r²SCAN gives hexagonal Y2HfZrZn12 [P-6m2, #187] a lattice constant a of 6.004 Å, a lattice constant c of 8.676 Å, a density of 7.555 g/cm³ and a mean distance to the nearest neighbour of 2.727 Å. r²SCAN gives FeTi2Ga2 [P4/mbm] a lattice constant a of 6.457 Å, a lattice constant c of 3.660 Å, a density of 6.334 g/cm³ and a mean distance to the nearest neighbour of 2.514 Å. r²SCAN predicts that triclinic Ta3NbO6 [P-1, #2] (+2.4% uniaxial strain parallel to [100]) has a lattice constant a of 6.876 Å, a lattice constant b of 6.707 Å, a lattice constant c of 6.720 Å, a density of 8.768 g/cm³, a mean distance to the nearest neighbour of 2.025 Å and a shortest distance from Nb to its first shell of neighbours of 2.103 Å. r²SCAN predicts that tetragonal AuCu2GaS4 [I-42m, #121] has a lattice constant a of 5.398 Å, a lattice constant c of 10.48 Å, a density of 5.675 g/cm³ and a mean distance to the nearest neighbour of 2.294 Å. r²SCAN predicts that Sr3Pb3N2Bi2 [P-3m1] has a lattice constant a of 7.176 Å, a lattice constant c of 12.68 Å, a density of 7.816 g/cm³, a mean distance to the nearest neighbour of 2.692 Å, a shortest distance from Sr to its first shell of neighbours of 2.524 Å and a longest distance from Sr to its first shell of neighbours of 2.602 Å. GGA-PBEsol predicts that tetragonal Mn5SeTe4 [I-4m2, #119] (ferromagnetic order) has a lattice constant a of 4.349 Å, a lattice constant c of 30.69 Å, a density of 4.943 g/cm³ and a mean distance to the nearest neighbour of 2.643 Å. r²SCAN gives tetragonal Mg4Zr3TiO12 [P4/mmm, #123] (at p = 2 GPa) a lattice constant a of 4.019 Å, a lattice constant c of 15.99 Å, a density of 3.926 g/cm³, a mean distance to the nearest neighbour of 2.120 Å and a mean distance from the Mg site to its 12 nearest neighbours of 2.842 Å. GGA-PBEsol gives Fe2Pd8Ga [C2/m] a lattice constant a of 13.68 Å, a lattice constant b of 3.907 Å, a lattice constant c of 5.987 Å, a density of 11.08 g/cm³, a mean distance to the nearest neighbour of 2.620 Å and a β of the conventional cell of 104.7 °. r²SCAN predicts that KCoBr3 [P63/mmc] (spins alternating (0001) planes) has a lattice constant a of 7.291 Å, a lattice constant c of 6.192 Å, a density of 3.934 g/cm³ and a mean distance to the nearest neighbour of 2.787 Å. r²SCAN gives hexagonal Ti3GeN2 [P6_3/mmc, #194] (under biaxial strain of -0.75% in the (11-20) plane) a lattice constant a of 2.991 Å, a lattice constant c of 17.75 Å, a density of 5.862 g/cm³, a mean distance to the nearest neighbour of 2.188 Å, a shortest distance from Ge to its first shell of neighbours of 2.680 Å and a longest distance from Ge to its first shell of neighbours of 3.020 Å. r²SCAN gives tetragonal Ta5Nb3 [P4/mmm, #123] a lattice constant a of 3.305 Å, a lattice constant c of 13.23 Å, a density of 13.60 g/cm³, a mean distance to the nearest neighbour of 2.858 Å, a shortest distance from Nb to its first shell of neighbours of 2.856 Å and a longest distance from Nb to its first shell of neighbours of 2.864 Å. r²SCAN+D3(BJ) predicts that monoclinic C20H8Cl4N2 [P2_1/c, #14] (at p = 2 GPa) has a lattice constant a of 3.649 Å, a lattice constant b of 11.82 Å, a lattice constant c of 16.59 Å, a density of 1.956 g/cm³, a mean distance to the nearest neighbour of 1.271 Å and a shortest distance from Cl to its first shell of neighbours of 1.712 Å. GGA-PBEsol gives hexagonal Mn3Ge [P6_3/mmc, #194] a lattice constant a of 5.086 Å, a lattice constant c of 4.106 Å, a density of 8.574 g/cm³ and a mean distance to the nearest neighbour of 2.477 Å. In the lab, it shows a = 5.347 Å (D0_19, composition Mn3.4Ge). HSE gives orthorhombic zinc silicon nitride [Pna2_1, #33] a lattice constant a of 5.240 Å, a lattice constant b of 6.267 Å, a lattice constant c of 5.022 Å, a density of 4.893 g/cm³, a mean distance to the nearest neighbour of 1.812 Å and a shortest distance from N to its first shell of neighbours of 1.732 Å. When ZnSiN2 (Pna21) is measured, a = 5.246, b = 6.28, c = 5.022 Å (powder XRD, on the paper's own axes). r²SCAN gives orthorhombic SnGe4Se5 [Immm, #71] (-2% uniaxial strain parallel to [001]) a lattice constant a of 4.061 Å, a lattice constant b of 5.714 Å, a lattice constant c of 19.81 Å, a density of 5.809 g/cm³, a mean distance to the nearest neighbour of 2.787 Å and a shortest distance from Se to its first shell of neighbours of 2.762 Å. HSE06+D3 gives La2PbI2 [R-3m] (+0.5% biaxial strain in the (001) plane) a lattice constant a of 4.677 Å, a lattice constant c of 32.58 Å, a density of 5.964 g/cm³, a mean distance to the nearest neighbour of 3.268 Å, a shortest distance from La to its first shell of neighbours of 3.236 Å and a longest distance from La to its first shell of neighbours of 3.318 Å. r²SCAN predicts that Hg2CuTi-type Ti2FeGa (+2.4% uniaxial strain parallel to [111]) has a lattice constant a of 6.053 Å, a density of 6.634 g/cm³, a mean distance to the nearest neighbour of 2.593 Å, a shortest distance from Fe to its first shell of neighbours of 2.579 Å, a longest distance from Fe to its first shell of neighbours of 2.747 Å and a mean transverse strain of -0.843 %. HSE gives monoclinic LaMoN3 [P2_1/m, #11] a lattice constant a of 5.782 Å, a lattice constant b of 3.875 Å, a lattice constant c of 7.874 Å, a density of 5.508 g/cm³, a mean distance to the nearest neighbour of 1.969 Å and a β of the conventional cell of 108.9 °. r²SCAN gives trigonal InBPSb [P3m1, #156] a lattice constant a of 3.903 Å, a lattice constant c of 6.628 Å, a density of 5.287 g/cm³, a mean distance to the nearest neighbour of 2.208 Å, a shortest distance from Sb to its first shell of neighbours of 2.380 Å and a longest distance from Sb to its first shell of neighbours of 2.380 Å. HSE06+D3 predicts that naphthalene (C10H8) (at p = 1.5 GPa) has a lattice constant a of 7.570 Å, a lattice constant b of 5.762 Å, a lattice constant c of 7.761 Å, a density of 1.374 g/cm³, a mean distance to the nearest neighbour of 1.118 Å and a shortest distance from H to its first shell of neighbours of 1.081 Å. As measured, C10H8 (P21/c) has a = 5.708, b = 9.068, c = 14.421 Å (single crystal, 173 K, single-crystal X-ray diffraction, on the paper's own axes). HSE gives monoclinic Cd4GeSiO8 [P2/m, #10] (under biaxial strain of +1.6% in the (010) plane) a lattice constant a of 5.553 Å, a lattice constant b of 2.946 Å, a lattice constant c of 9.794 Å, a density of 7.032 g/cm³, a mean distance to the nearest neighbour of 1.992 Å and a shortest distance from Si to its first shell of neighbours of 1.761 Å. HSE gives tetragonal CsRbH2Cl4 [I422, #97] (at p = 0.5 GPa) a lattice constant a of 7.227 Å, a lattice constant c of 8.650 Å, a density of 2.663 g/cm³, a mean distance to the nearest neighbour of 2.035 Å, a shortest distance from Cl to its first shell of neighbours of 1.548 Å and a longest distance from Cl to its first shell of neighbours of 1.548 Å. r²SCAN predicts that B2 VRu [Pm-3m] (at 4 GPa) has a lattice constant a of 2.972 Å, a density of 9.615 g/cm³, a mean distance to the nearest neighbour of 2.574 Å, a shortest distance from V to its first shell of neighbours of 2.574 Å, a longest distance from V to its first shell of neighbours of 2.574 Å and a change in volume of -1.422 %. In the lab, VRu (Pm-3m) at ambient pressure shows a = 3.003 Å (polycrystal, X-ray diffraction). GGA-PBEsol predicts that trigonal Ga2Al4P5As [P3m1, #156] has a lattice constant a of 3.886 Å, a lattice constant c of 19.04 Å, a density of 3.183 g/cm³ and a mean distance to the nearest neighbour of 2.371 Å. r²SCAN predicts that tetragonal SrTaO3 [I4/mcm, #140] (+1.5% uniaxial strain parallel to [110]) has a lattice constant a of 5.737 Å, a lattice constant c of 8.058 Å, a density of 7.928 g/cm³, a mean distance to the nearest neighbour of 2.175 Å, a shortest distance from O to its first shell of neighbours of 2.014 Å and a longest distance from O to its first shell of neighbours of 2.047 Å. GGA-PBEsol gives orthorhombic Ag2ZnSnS2Te2 [Fmm2, #42] a lattice constant a of 8.030 Å, a lattice constant b of 8.547 Å, a lattice constant c of 12.28 Å, a density of 5.668 g/cm³ and a mean distance to the nearest neighbour of 2.478 Å. HSE06+D3 predicts that β-indium(II) selenide [P6_3/mmc, #194] has a lattice constant a of 4.028 Å, a lattice constant c of 17.24 Å, a density of 5.316 g/cm³, a mean distance to the nearest neighbour of 2.640 Å, a shortest distance from In to its first shell of neighbours of 2.640 Å and a longest distance from In to its first shell of neighbours of 2.789 Å. In experiments on it, a = 4, c = 16.62 Å (β, exfoliated flakes, X-ray diffraction) and the density is 5.55 g/cm³ (hexagonal). r²SCAN+D3(BJ) predicts that rhombohedral GeTiSe3 [R-3, #148] (at p = 1.5 GPa) has a lattice constant a of 6.320 Å, a lattice constant c of 18.91 Å, a density of 5.442 g/cm³, a mean distance to the nearest neighbour of 2.414 Å, a shortest distance from Ti to its first shell of neighbours of 2.607 Å and a longest distance from Ti to its first shell of neighbours of 2.612 Å. r²SCAN gives ScGe3 [Cmcm] a lattice constant a of 3.877 Å, a lattice constant b of 19.92 Å, a lattice constant c of 3.828 Å, a density of 5.905 g/cm³ and a mean distance to the nearest neighbour of 2.590 Å. GGA-PBEsol gives PtGe6S2Se5 [C2/m] (at 1 GPa) a lattice constant a of 12.83 Å, a lattice constant b of 3.803 Å, a lattice constant c of 11.75 Å, a density of 6.394 g/cm³, a mean distance to the nearest neighbour of 2.558 Å and a shortest distance from Ge to its first shell of neighbours of 2.555 Å. HSE predicts that orthorhombic Si2CN4 [Aea2, #41] (under biaxial strain of -3% in the (010) plane) has a lattice constant a of 5.321 Å, a lattice constant b of 14.04 Å, a lattice constant c of 4.712 Å, a density of 2.344 g/cm³, a mean distance to the nearest neighbour of 1.483 Å and a shortest distance from Si to its first shell of neighbours of 1.689 Å. As measured, Si2CN4 (Aea2) has a = 5.44, b = 13.58, c = 4.81 Å (powder, diffraction, on the paper's own axes). r²SCAN gives monoclinic Zr2Ti2MoC4 [Cm, #8] (under biaxial strain of -3% in the (001) plane) a lattice constant a of 9.627 Å, a lattice constant b of 4.448 Å, a lattice constant c of 6.948 Å, a density of 6.496 g/cm³, a mean distance to the nearest neighbour of 2.109 Å and a shortest distance from C to its first shell of neighbours of 2.057 Å.